First-principles data

According to GGA-PBEsol, CaRhAl4Si2 [P4/mmm, tetragonal] has a stiffness matrix element C33 of 175.2 GPa, a stiffness matrix element C44 of 61.84 GPa, a VRH Poisson's ratio of 0.257, a longitudinal sound speed in the polycrystalline material of 6.877 km/s, a polycrystalline transverse sound velocity of 3.931 km/s and a Debye temperature from elastic wave velocities of 499.7 K.

According to r²SCAN, Sn5S2Se3 [I4/mmm, tetragonal] has a calculated Eg of 0.00 eV.

At the PET-OMAD-S (machine-learned potential) level, Ga5Al2P3Sb4 [R3m, rhombohedral] (biaxially strained by -1.5% in the (0001) plane) shows a volume per atom of 24.3 Å3/atom.

At the r²SCAN level, In2YSi2 [I4/mmm, tetragonal] (same cell size and shape as Mg2YSi2) shows a ρλ along the c-axis of 5.856 10⁻¹⁶ Ω m².

At the r²SCAN level, NaLuPo2 [R-3m, rhombohedral] (uniaxial strain ε = +0.8% along [11-20]) shows an energy relative to the unstrained structure of 0.357 meV per atom and a uniaxial stress (tension positive) of 0.432 GPa.

At the MN12-SX level, Ir3Ga [P4/mmm, tetragonal] shows a calculated Eg of 0.00 eV.

According to HSE, Ag2ZnSiTe4 [I-42m, tetragonal] has a formation energy of -0.27 eV atom⁻¹.

According to r²SCAN, NbGa [Cmcm, orthorhombic] (biaxially strained by -1.5% in the (010) plane) has a volume per atom of 16.2 Å3/atom.

At the WC level, Ru2CuAl [P4/mmm] (on the lattice of Pt2CuAl) shows a D(E) averaged from about 0.2 eV below to about 0.2 eV above EF of 1.123 states/eV per atom and an average electron speed at the Fermi level of 3.242 10⁵ m/s.

According to PET-MAD-S 1.6 (machine-learned potential), SrCaCl4 [P4/mmm, tetragonal] (1/1 superlattice) has a B0 of 42 GPa.

According to DFT-LDA, Cu2SiO3 [Cmc2_1, orthorhombic] has a calculated Eg of 1.39 eV.

According to DD-r²SCANH, K2ZnGeO4 [I-4, tetragonal] has a calculated Eg of 6.61 eV.

According to OFR2, Ag2Zn5Al [I4/mmm, tetragonal] has a D(E) averaged from about 0.2 eV below to about 0.2 eV above EF of 0.316 states/eV per atom.

According to r²SCAN, BaNi3Li2 [P6/mmm, hexagonal] has a calculated Eg of 0.00 eV.

At the r²SCAN level, ZrRh [Cmcm, orthorhombic] shows a volume per atom of 18.0 Å3/atom. Experiment gives ZrRh (Pm-3m) a volume of 17.89 Å³/atom (diffraction).

At the PET-MAD-S 1.6 (machine-learned potential) level, LuScAu2O6 [P2/m] (+1.5% biaxial strain in the (100) plane) (remark: without LO-TO splitting) shows a highest optical phonon frequency at Γ of 734 1/cm.

At the GGA-PBEsol level, half-Heusler TiPtGe (biaxially strained by -1.5% in the (110) plane) shows a minimum optical phonon frequency ω_min at the Γ point (imaginary modes negative) of 199.7 1/cm, a direction-averaged optical dielectric constant of 19.00 and an isotropically averaged refractive index n(λ → ∞) of 4.358.

According to r²SCAN+D3(BJ)-ATM, Cu2Al2STe3 [C2, monoclinic] has an electron effective mass m* of 0.22 m_0.

At the PET-MAD-S 1.6 (machine-learned potential) level, Fr2KH3 [I4/mmm, tetragonal] shows a minimum optical phonon frequency ω_min at the Γ point (imaginary modes negative) of 28.33 1/cm.

At the GGA-PBEsol level, ZrCu2Sn [P6_3/mmc, hexagonal] shows a formation energy of -0.33 eV atom⁻¹.

At the AM05 level, CoAuSn [I4/mmm, tetragonal] shows a D(E) averaged from about 0.2 eV below to about 0.2 eV above EF of 0.829 states/eV per atom.

At the HSE level, La5AgS8 [I-4, tetragonal] shows a calculated Eg of 2.46 eV.

According to PET-OMat-S (machine-learned potential), RuCuAl [I4mm, tetragonal] has a G_Hill of 51.46 GPa, a VRH Young's modulus of 139.7 GPa, a VRH Poisson's ratio of 0.357, a longitudinal sound speed in the polycrystalline material of 5.369 km/s, a polycrystalline transverse sound velocity of 2.533 km/s and a Debye temperature from elastic wave velocities of 358.9 K.

At the HSE level, MgZn4STe4 [I-4, tetragonal] shows a formation energy of -0.74 eV atom⁻¹.

At the mBEEF level, MgCu5 [P6/mmm, hexagonal] shows a volume per atom of 13.4 Å3/atom.

According to PBEsol on HSE06 bands + spin-orbit coupling, In2GaAlN4 [P-42m, tetragonal] (biaxially strained by -2% in the (001) plane) has an isotropic average of the electron mobility at T = 300 K of 1342 cm²/(V s), a 300 K electron mobility averaged within the strain plane of 1359 cm²/(V s), an electron mobility μ⊥ (perpendicular to the strained plane, T = 300 K) of 1309 cm²/(V s), a p-type carrier mobility at 300 K (orientational average) of 61.05 cm²/(V s), an average hole mobility in the strained plane at 300 K of 63.87 cm²/(V s) and a hole mobility perpendicular to the strained plane at 300 K of 55.40 cm²/(V s).

At the rMS-RPBEl level, vanadium disulfide [R-3m, rhombohedral] shows a D(E) averaged from about 0.2 eV below to about 0.2 eV above EF of 0.361 states/eV per atom, an average electron speed at the Fermi level of 1.976 10⁵ m/s, a spin polarization near the Fermi level of 38.22 % and a maximum site-projected spin moment of 1.070 μ_B.

According to rMS-RPBEl, Sc2Mn2RuSn [C2/m, monoclinic] has a D(E) averaged from about 0.4 eV below to about 0.4 eV above EF of 0.751 states/eV per atom, a spin polarization near the Fermi level of -34.17 % and a maximum site-projected spin moment of 3.570 μ_B.

At the HSE level, Hf2SiGeO8 [I-4m2] shows a formation energy of -3.07 eV atom⁻¹.

According to PET-MAD-S 1.6 (machine-learned potential), ScHfZn4 [P4/mmm, tetragonal] has a minimum optical phonon frequency ω_min at the Γ point (imaginary modes negative) of 83.40 1/cm.

According to HSE12, AgIn3As2Te2 [P-4m2, tetragonal] has a calculated smallest valence-to-conduction band gap at the same k-point of 0.704 eV.

At the GGA-PBEsol level, AlIn3N4 [P-43m, cubic] shows a longitudinal sound speed in the polycrystalline material of 6.120 km/s, a polycrystalline transverse sound velocity of 3.201 km/s and a Debye temperature from elastic wave velocities of 441.6 K.